Q: What does HLE17 give for In2S2Te (R3m, no. 160) (under uniaxial strain of -0.75% in the [0001] direction)?
A: The DOS near EF (about ±0.2 eV) is 0.239 states/eV per atom.

Q: What does r²SCAN give for Pb2BiNbO6 (C2/m, no. 12) (remark: doubtful: it includes the strain energy of another functional's geometry)?
A: The E_form is -1.86 eV/atom.

Q: What does HSE06+D3 give for C5H5ClIN (P21/m)?
A: The volume per atom is 14.5 Å³ per atom.
In the lab, it shows a volume of 14.63 Å³/atom (295 K, diffraction).

Q: What does HSE06+D3 give for ZrAs2O6F2 (P-3m1) (+1.2% uniaxial strain along [0001])?
A: The volume per atom is 15.7 Å³ per atom.

Q: What does PET-OMAD-S (machine-learned potential) give for IrGe (Pnma, no. 62)?
A: The volume per atom is 15.4 Å³ per atom.
Experiment gives IrGe (Pnma) a volume of 15.37 Å³/atom (diffraction).

Task: estimate the PBEsol result for NiAs-type beryllium selenide (under an applied pressure of 4 GPa).
Answer: volume per atom 14.0 Å³ per atom

Q: What does PET-OMat-S (machine-learned potential) give for strontium nickelate (P6_3mc, no. 186)?
A: The stiffness matrix element C44 is 3.78 GPa and the Poisson's ratio (Voigt–Reuss–Hill average) is 0.356.

Task: estimate the PBEsol result for Ti2Cu2WRu3 (P4mm).
Answer: K0 225 GPa

Q: What does HSE06 give for Cu4Zr2Te5S (Cm) (+1.5% biaxial strain in the (001) plane)?
A: The calculated energy gap is 0.83 eV.

Task: estimate the HSE06 result for Ca2Ti2SnO8 (C2/m, no. 12) (under uniaxial strain of -1.5% in the [001] direction).
Answer: calculated energy gap 4.78 eV

Task: estimate the AM05 result for PbBiSe2F (P4/nmm, no. 129) (remark: doubtful: it includes the strain energy of another functional's geometry).
Answer: E_form -1.00 eV/atom

Q: What does PET-OMat-S (machine-learned potential) give for Y2Cr3Al (R-3m, no. 166)?
A: The stiffness matrix element C44 is 35.08 GPa, the highest Γ-point phonon frequency of the simulation cell is 282.5 1/cm, the Poisson's ratio (Voigt–Reuss–Hill average) is 0.314, the polycrystalline P-wave velocity is 4.285 km s⁻¹, the aggregate shear-wave velocity VS is 2.232 km s⁻¹ and the Debye temperature (elastic) is 280.6 K.

Q: What does rSCAN give for Ga2BPAs2 (Imm2, no. 44)?
A: The calculated lowest direct bandgap is 0.897 eV.

Task: estimate the HSE06 result for CdInAsTe (R3m).
Answer: volume per atom 31.5 Å³ per atom

Q: What does BLYP give for Ag8Al (I4/mmm, no. 139) (constrained to the Ag8Pb lattice)?
A: The calculated energy gap is 0.00 eV.

Q: What does rev-vdW-DF2 give for Pt2Re2Se5Te3 (P3m1, no. 156)?
A: The volume per atom is 22.6 Å³ per atom.